Simulation summary

Task: estimate the GGA-PBE result for the MnP-type tungsten monophosphide(001) surface (film 9.4 angstroms in thickness).
Answer: work function 4.8 eV

Q: What does HSE06@PBE give for the (10-10) surface of Ga3AlIn2N6 (P31m) (14.8 Å film)?
A: The calculated band gap is 2.4 eV.

Q: What does PET-OMAD-S (machine-learned potential) give for the ordered Hf0.5Ti0.5C(010) surface (Pmmn, no. 59) (film 4.5 angstroms in thickness)?
A: The surface energy is 1.9 J/m2.

Q: What does GGA-PBE give for the (010) surface of HfZrWN3 (Imm2) (8.9 Å film)?
A: The mean distance to the nearest neighbour is 2.184 Å, the distance between the film's outermost nuclei is 7.198 Å and the shortest distance between two atoms is 2.108 Å.

Task: estimate the GGA-PBE result for GeSi5N8 (Pm).
Answer: volume 11 Å³/atom

Q: What does r²SCAN give for the (11-20) facet of NbS (niobium(II) sulfide) (P-6m2, no. 187) (film 9.8 angstroms in thickness)?
A: The work function is 4.1 eV.

Q: What does LDA give for the CaZrAl2Pb2(100) surface (I4mm, no. 107) (film 8.5 angstroms in thickness)?
A: The work function is 3.8 eV.

Task: estimate the GGA-PBEsol result for TiNbN2 (P-6m2).
Answer: elastic constant C13 116.8 GPa, elastic constant C33 791.8 GPa, elastic constant C44 147.9 GPa, Poisson's ratio (Hill average) 0.243, longitudinal speed of sound in a polycrystal 8.939 km/s and transverse speed of sound in a polycrystal 5.207 km/s

Task: estimate the WC result for the (10-10) surface of hcp Hf (P63/mmc) (21.9 Å film).
Answer: density of states within about 0.2 eV of the Fermi level 1.036 states/eV per atom

Task: estimate the PET-OMat-S (machine-learned potential) result for the neutral V_Si defect (site 2 of 4) in RuNiSi (Pm, no. 6) (supercell size: 24 atoms, reference: pure elements).
Answer: formation energy 2.9 eV

Q: What does PBE+D3(BJ) give for the CsGaS2-mC16(001) surface (film 8.3 angstroms in thickness) (remark: doubtful: it includes the strain energy of another functional's geometry)?
A: The surface energy is 0.5 J/m2.

Task: estimate the r²SCAN result for an ultrathin sheet of ordered In0.5Ga0.5Se (R3m, no. 160) (2-layer) (remark: doubtful).
Answer: electron affinity 4.6 eV

Q: What does HSE06@PBE give for a neutral C-on-Si antisite (site 2 of 3) in Sn2Si3C5 (R3m) (30-atom cell) (remark: doubtful)?
A: The calculated widest gap near the Fermi level is 1.518 eV.

Task: estimate the PET-OMAD-S (machine-learned potential) result for the scheelite-type lead tungsten oxide(001) surface (I4_1/a, no. 88) (film 12.3 angstroms in thickness).
Answer: surface energy 0.3 J/m2

Task: estimate the PET-OMat-S+D3(BJ) (machine-learned potential) result for MoSeTe (Pnma).
Answer: volume 22 Å³/atom

Task: estimate the HSE06@PBE result for the orthorhombic plumbous chloride(100) surface (film 7.5 angstroms in thickness).
Answer: ionization potential 6.4 eV

In the lab, NiFe (alloy, Fm-3m) shows an ordered moment of 2.6 μB (for Fe, neutron diffuse scattering).
Q: What does LDA give for NiFe (P4/nmm, no. 129)?
A: The density of states within about 0.2 eV of the Fermi level is 0.950 states/eV per atom, the mean Fermi velocity is 2.950 10⁵ m/s, the spin polarisation near the Fermi level is -37.65 % and the largest spin moment on one atom is 2.468 μB.

Q: What does GGA-PBEsol give for the PtPdSi2(100) surface (Pmn2_1, no. 31) (film 3.5 angstroms in thickness)?
A: The work function is 4.9 eV.

Task: estimate the r2SCAN+rVV10 result for MoWTe4 (C2/m).
Answer: volume 26 Å³/atom

Q: What does GGA-PBE give for the neutral V_Pd defect in delafossite PdCoO2 (R-3m, no. 166) (supercell size: 28 atoms, reference: pure elements) (remark: doubtful: it includes the strain energy of another functional's geometry)?
A: The formation energy is 1.1 eV.

Task: estimate the rev-vdW-DF2 result for the IrCuAl2(110) surface (Cmme, no. 67) (film 6.5 angstroms in thickness) (remark: doubtful: it includes the strain energy of another functional's geometry).
Answer: surface energy 1.8 J/m2

Q: What does r²SCAN give for Mn6TeSe5 (R32, no. 155)?
A: The largest spin moment on one atom is 4.276 μB.

Task: estimate the r²SCAN result for the Al_Si defect (site 3 of 3) in ordered Sn0.25Ge0.375Si0.375 (P3m1, no. 156) (with 8.33% aluminum).
Answer: lattice constant a 4.100 Å, lattice constant c 13.57 Å, mean distance from the doped site to its 4 nearest neighbours 2.544 Å and change in volume per atom 0.474 %

Task: estimate the r²SCAN result for the neutral V_O defect (next to 2 Ge and 1 Si) in SnGe2SiO8 (C2/m, no. 12) (supercell size: 36 atoms, reference: pure elements).
Answer: formation energy 4.8 eV

Experiment gives ZnS (F-43m) a band gap of 3.68 eV (cubic, 298 K).
Q: What does HSE give for zinc-blende ZnS (F-43m)?
A: The calculated band gap is 3.3 eV.

Task: estimate the HSE06@PBE result for the zinc-blende Si0.5Ge0.5(110) surface (5.9 Å layer with hydrogen surface passivation).
Answer: electron affinity 2.9 eV

Q: What does r²SCAN give for the neutral V_As defect (site 1 of 4) in Ga2Al3As4Sb (Cm, no. 8) (supercell size: 30 atoms, reference: pure elements) (remark: doubtful: it includes the strain energy of another functional's geometry)?
A: The formation energy is 3.9 eV.

Q: What does HSE06@PBE give for a film, in (110) orientation, of CdSe (cadmium(II) selenide) (thickness of about 9 Å, with substitution of the outermost Se by Te)?
A: The electron affinity is 3.9 eV.

Q: What does MACE-MPA-0 (machine-learned potential) give for MnTiSb2 (P-3m1, no. 164)?
A: The formation energy is -0.3 eV/atom.

Task: estimate the GGA-PBEsol result for the IrPdGe2(010) surface (Pmc2_1, no. 26) (film 12.4 angstroms in thickness).
Answer: work function 4.5 eV

Q: What does LDA (VWN) give for Nb substituting for Sn (next to 6 Se) in Sn2SSe3 (P-3m1) (25% Nb) (remark: doubtful)?
A: The net spin moment of the cell is 0.087 μB and the largest spin moment on one atom is 0.053 μB.

Task: estimate the LDA result for In substituting for Ge in GeCS4 (I-4) (1 in 5) (remark: doubtful).
Answer: net spin moment of the cell 0.342 μB and largest spin moment on one atom 0.048 μB